GGA-PBEsol gives monoclinic Mg$_{4}$ZnCdO$_{6}$ (magnesium zinc cadmium oxide) (space group C2/m) a crystallographic density D$_{x}$ of 5.084 g/cc, an average nearest-neighbour interatomic distance of 2.077 angstrom, a cell parameter a of 5.281 angstrom, a lattice constant b of 9.213 angstrom, a cell parameter along the c axis of 5.277 angstrom and an angle β between the conventional lattice vectors a and c of 109.3 degrees. r2SCAN meta-GGA predicts that SnPb2SiCGe3 (space group Amm2) has a crystallographic density D$_{x}$ of 6.648 g/cc, an average nearest-neighbour interatomic distance of 2.361 angstrom, a cell parameter a of 4.042 angstrom, a lattice constant b of 8.281 angstrom, a cell parameter along the c axis of 11.80 angstrom and a ⟨d$_{NN}$⟩ for Si of 2.368 angstrom. GGA-PBE gives M-YTaO$_{4}$ a crystallographic density D$_{x}$ of 7.362 g/cc, an average nearest-neighbour interatomic distance of 1.976 angstrom, a cell parameter a of 7.029 angstrom, a lattice constant b of 11.07 angstrom, a cell parameter along the c axis of 5.095 angstrom and an angle β between the conventional lattice vectors a and c of 130.6 degrees. In the lab, it shows b = 10.931 Å (powder X-ray diffraction, on the paper's own axes). In the lab, YTaO4 (phase not stated) shows a density of 7.5 g/cm³ (Nb-activated phosphor). GGA-PBEsol predicts that orthorhombic ordered Sn$_{0.25}$Ge$_{0.5}$Si$_{0.25}$ (space group I2$_{1}$2$_{1}$2$_{1}$) has a crystallographic density D$_{x}$ of 4.905 g/cc, an average nearest-neighbour interatomic distance of 2.474 angstrom, a cell parameter a of 5.835 angstrom, a lattice constant b of 5.838 angstrom, a cell parameter along the c axis of 11.61 angstrom and an average distance between Ge and its 4 nearest neighbours of 2.491 angstrom. GGA-PBEsol predicts that rhombohedral Ca$_{3}$CoTiO$_{6}$ (calcium cobalt titanium oxide) (space group R$\bar{3}$c) has a crystallographic density D$_{x}$ of 4.177 g/cc, an average nearest-neighbour interatomic distance of 2.061 angstrom, a cell parameter a of 9.215 angstrom, a cell parameter along the c axis of 10.48 angstrom and an average distance between Co and its 6 nearest neighbours of 2.136 angstrom. r2SCAN meta-GGA gives Si3GeO8 (space group C2) a crystallographic density D$_{x}$ of 2.752 g/cc, an average nearest-neighbour interatomic distance of 1.625 angstrom, a cell parameter a of 7.052 angstrom, a lattice constant b of 7.044 angstrom, a cell parameter along the c axis of 6.921 angstrom and an angle β between the conventional lattice vectors a and c of 90.22 degrees. r2SCAN meta-GGA predicts that orthorhombic Nb$_{6}$B$_{3}$C (space group Amm2) has a crystallographic density D$_{x}$ of 8.024 g/cc, an average nearest-neighbour interatomic distance of 2.197 angstrom, a cell parameter a of 3.291 angstrom, a lattice constant b of 8.695 angstrom, a cell parameter along the c axis of 8.706 angstrom and a ⟨d$_{NN}$⟩ for B of 1.819 angstrom. GGA-PBEsol predicts that cubic ordered NaZn$_{0.5}$Hg$_{0.5}$H$_{3}$ (space group Fm$\bar{3}$m) has a crystallographic density D$_{x}$ of 4.826 g/cc, an average nearest-neighbour interatomic distance of 1.993 angstrom, a cell parameter a of 7.593 angstrom, an average distance between Zn and its 6 nearest neighbours of 1.794 angstrom and an average distance between Hg and its 6 nearest neighbours of 2.003 angstrom. GGA-PBEsol gives GaB3Sb4 (space group P-43m) a crystallographic density D$_{x}$ of 6.013 g/cc, an average nearest-neighbour interatomic distance of 2.344 angstrom, a cell parameter a of 5.459 angstrom and an average distance between Sb and its 4 nearest neighbours of 2.367 angstrom. GGA-PBEsol predicts that InScAl2O6 (space group R3) has a crystallographic density D$_{x}$ of 5.148 g/cc, an average nearest-neighbour interatomic distance of 1.925 angstrom, a cell parameter a of 5.110 angstrom, a cell parameter along the c axis of 13.25 angstrom, an average distance between Sc and its 6 nearest neighbours of 2.129 angstrom and an average distance between Al and its 6 nearest neighbours of 1.931 angstrom. GGA-PBE gives monoclinic ordered In$_{0.1}$Ga$_{0.7}$Al$_{0.2}$As (space group Pm) a crystallographic density D$_{x}$ of 4.815 g/cc, an average nearest-neighbour interatomic distance of 2.489 angstrom, a cell parameter a of 7.082 angstrom, a lattice constant b of 4.104 angstrom, a cell parameter along the c axis of 16.85 angstrom and an angle β between the conventional lattice vectors a and c of 97.99 degrees. GGA-PBEsol predicts that orthorhombic Ba$_{2}$Sr$_{2}$BiSb (barium strontium bismuth antimonide) (space group Imm2) has a crystallographic density D$_{x}$ of 5.413 g/cc, an average nearest-neighbour interatomic distance of 3.459 angstrom, a cell parameter a of 5.079 angstrom, a lattice constant b of 5.155 angstrom, a cell parameter along the c axis of 18.29 angstrom and an average distance between Ba and its 5 nearest neighbours of 3.611 angstrom. r2SCAN meta-GGA gives cubic CuAuAgSn intermetallic (space group F$\bar{4}$3m) a crystallographic density D$_{x}$ of 11.50 g/cc, an average nearest-neighbour interatomic distance of 2.838 angstrom, an average distance between Cu and its 8 nearest neighbours of 2.838 angstrom and an average distance between Au and its 8 nearest neighbours of 2.838 angstrom. GGA-PBEsol predicts that monoclinic LiZnPTe$_{2}$Se$_{2}$ (space group C2) has a crystallographic density D$_{x}$ of 4.534 g/cc, an average nearest-neighbour interatomic distance of 2.373 angstrom, a cell parameter a of 8.822 angstrom, a lattice constant b of 9.512 angstrom, a cell parameter along the c axis of 6.091 angstrom and an angle β between the conventional lattice vectors a and c of 132.3 degrees. GGA-PBEsol predicts that monoclinic ordered ZrMo$_{0.5}$W$_{0.5}$O$_{5}$ (space group Cm) has a crystallographic density D$_{x}$ of 5.434 g/cc, an average nearest-neighbour interatomic distance of 1.883 angstrom, a cell parameter a of 7.814 angstrom, a lattice constant b of 7.542 angstrom, a cell parameter along the c axis of 7.126 angstrom and an angle β between the conventional lattice vectors a and c of 115.1 degrees. PBE+D3(BJ) gives Re3MoS3Se2Te3 (space group Cm) a crystallographic density D$_{x}$ of 8.811 g/cc, an average nearest-neighbour interatomic distance of 2.494 angstrom, a cell parameter a of 26.72 angstrom, a lattice constant b of 3.198 angstrom, a cell parameter along the c axis of 5.782 angstrom and an angle β between the conventional lattice vectors a and c of 99.85 degrees.